DFT results

In experiments on Nd2CuO4 (I4/mmm), the ordered moment is 0.4 μB (single crystal, for Cu, 78 K, neutron diffraction). Calculations on T′-phase neodymium cuprate with r2SCAN+U (remark: 4f moments left out) yield a spin magnetic moment of Cu of 0.56 Bohr magnetons.

Calculations on Ba2CuTeO6 (space group C2/m) with r2SCANh yield a spin magnetic moment of Cu of 0.71 Bohr magnetons.

With hybrid DFT (HSE06), we obtain for dioptase (CuSiO3·H2O) a spin magnetic moment of Cu of 0.78 Bohr magnetons.

Experimentally, CuSO4 (Pnma) has an ordered moment of 1 μB (powder, for Cu, neutron diffraction). With BLYP, we obtain for chalcocyanite (copper sulfate) a spin magnetic moment of Cu of 0.57 Bohr magnetons.

In experiments on BaY2CuO5 (Pnma), the ordered moment is 0.55 μB (orthorhombic Pnma, for Cu, neutron diffraction). Calculations on Y211 (BaY2CuO5) (space group Pnma) with r2SCANh yield a spin magnetic moment of Cu of 0.68 Bohr magnetons.

Measurements on Ca2CuO3 (Immm) find an ordered moment of 0.1 μB (for Cu, approximate value). With r2SCAN+rVV10, we obtain for dicalcium cuprate (Ca2CuO3) (space group Immm) a spin magnetic moment of Cu of 0.48 Bohr magnetons.

With HSE06+D3, we obtain for Er211 (BaEr2CuO5) (space group Pnma) (remark: 4f moments left out) a spin magnetic moment of Cu of 0.71 Bohr magnetons.

Experiment gives Ba2Cu3O4Cl2 (I4/mmm) an ordered moment of 0.58 μB (for Cu, 5 K, neutron powder diffraction). With revPBE, we obtain for Ba2Cu3O4Cl2 (space group I4/mmm) a spin magnetic moment of Cu of 0.43 Bohr magnetons.

Experimentally, CuF2 (P21/c) has an ordered moment of 0.75 μB (monoclinic distorted rutile, for Cu, neutron powder diffraction). Calculations on monoclinic copper(II) fluoride (space group P21/c) with DFT-PBEsol yield a spin magnetic moment of Cu of 0.60 Bohr magnetons.

With DFT-PBE, we obtain for orthorhombic copper germanate a spin magnetic moment of Cu of 0.56 Bohr magnetons.

Calculations on spinel CuV2S4 with r2SCAN+D3 yield a spin magnetic moment of Cu of 0.11 Bohr magnetons and a spin magnetic moment of V of 1.45 Bohr magnetons.

Calculations on YBCO (Ba2YCu3O7) with DFT (r2SCAN) yield a spin magnetic moment of Cu of 0.40 Bohr magnetons.

As measured, KCuF3 (I4/mcm) has an ordered moment of 0.49 μB (for Cu, neutron diffraction). Calculations on perovskite potassium copper fluoride (space group I4/mcm) with revPBE yield a spin magnetic moment of Cu of 0.60 Bohr magnetons.

Calculations on BaCuB2O5 (space group C2) with B3LYP yield a spin magnetic moment of Cu of 0.72 Bohr magnetons.